Calculated properties

HSE gives LaCo3Pd2 (space group Cmmm) (-3% uniaxial strain along [010]) (remark: doubtful: the cells may be in different spin or electronic states, so their differences needn't come from the stated change) a lowest optical phonon at the zone centre (negative if imaginary) of -205.7 cm⁻¹. DFT-LDA predicts that Cs3AgAuI (cesium silver gold iodide) (space group I4/mmm, #139) (remark: doubtful: it includes the strain energy of another functional's geometry) has an energy of mixing from Cs3Au2I and Cs3Ag2I in the P4/mmm structure of 1.889 meV/atom. GGA-PBEsol predicts that CaAlIn intermetallic (space group I4/mmm, #139) has a resistivity times mean free path, ρλ (in the basal plane) of 14.04 10⁻¹⁶ Ω m², a resistivity times mean free path, ρλ (along c) of 23.49 10⁻¹⁶ Ω m², a Poisson's ratio (Hill average) of 0.254, a longitudinal speed of sound in a polycrystal of 4.417 km/s, a transverse speed of sound in a polycrystal of 2.536 km/s and an elastic Debye temperature of 288.5 K. HSE predicts that SrNiF6 (space group R-3m) (at 8 GPa) has a lowest optical phonon at the zone centre (negative if imaginary) of -74.36 cm⁻¹. DD-PBE0 predicts that EuFCl (space group P4/nmm, #129) has a net magnetic moment of 2.33 μB per atom. r²SCAN+rVV10 gives GeSe (germanium monoselenide) (space group I4/m, #87) a density of 4.504 g/cm³, a mean distance to the nearest neighbour of 2.521 Å, a lattice constant a of 11.08 Å, a lattice constant c of 3.644 Å and a mean distance from the Se site to its 3 nearest neighbours of 2.562 Å. Measurements on GeSe (orthorhombic, Pnma) find a density of 5.52 g/cm³. r²SCAN predicts that CdTiO3 (cadmium titanium oxide) (space group R3c, #161) (at the lattice parameters of MgTiO3) has a lowest optical phonon at the zone centre (negative if imaginary) of 103.9 cm⁻¹, a mean electronic relative permittivity of 5.862, a long-wavelength refractive index (mean over directions) of 2.421 and a birefringence (extraordinary less ordinary index) of -0.018. r²SCAN predicts that SrHfF6 (space group Fm-3m) (started as R-3) has a volume of 21.6 Å³ per atom. Experiment gives SrHfF6 (P21/c) a volume of 15.94 Å³/atom (293 K, diffraction).